Calculated properties

We ran DFT (PBE) on B1 CrN (remark: not the ground state) and found that its density of states within about 0.2 eV of the Fermi energy is 1.126 states/eV per atom, its spin polarization near E_F is 70.77 % and its largest single-site spin moment (m_max) is 2.442 μ_B. In experiments on it, the ordered moment is 2.4 μB (for Cr, in the orthorhombic phase below the Néel point, by neutron diffraction).

When Ba2Cr2SiO7 in P21 is calculated with r2SCAN meta-GGA, the magnetic moment per atom is 0.50 μB/atom.